| crystal | symmetry | system | measured | theory | remark | result |
|---|---|---|---|---|---|---|
| rhombohedral Tl₂S | #146 | using the r2SCAN-rVV10 relaxed structure | band gap = 1.12 eV (anti-CdI2-type superstructure, optical absorption) | B3LYP | - | computed direct band gap 1.97 eV |
| orthorhombic BaHo₂CuO₅ | #62 | - | - | r²SCAN+D4 | 4f moments left out | local spin moment on Cu 0.63 μB |
| phenakite-type Li₂MoO₄ | - | - | - | HSE06+D3 | - | optical dielectric constant 2.73 |
| phenakite (Be₂SiO₄) | - | - | formation enthalpy = -2117 kJ/mol (298 K) | DFT-PBE | - | enthalpy of formation -2.76 eV atom⁻¹ |
| hardystonite (Ca₂ZnSi₂O₇) | - | - | static permittivity = 11 (polycrystal, microwave measurement) | r²SCAN+rVV10 | - | εs 10.3 |
| tetragonal Fe₂Ge₃ | #116 | - | a = 5.585, c = 8.94 Å | HSE06+D3 | - | lattice parameter a 5.594 Å; cell parameter along the c axis 8.937 Å |
| Sr2Nb2O7 | Cmc21 | - | a = 3.933, b = 26.726, c = 5.683 Å (diffraction, on the paper's own axes) | HSE06+D3 | - | lattice parameter a 3.929 Å; cell parameter along the b axis 26.500 Å; cell parameter along the c axis 5.663 Å |
| BaMgF4 | Cmc21 | - | shear modulus = 33.18 GPa (orthorhombic, 293 K, Hill average of measured single-crystal constants, ultrasonic pulse), Poisson's ratio = 0.269 (orthorhombic, 293 K, Hill average of single-crystal constants, ultrasonic pulse) | revPBE+D3 | - | aggregate shear modulus 28.5 GPa; isotropic Young's modulus 73.1 GPa; aggregate Poisson's ratio 0.280; elastic modulus C11 123 GPa; elastic modulus C12 32.0 GPa; elastic modulus C13 59.4 GPa |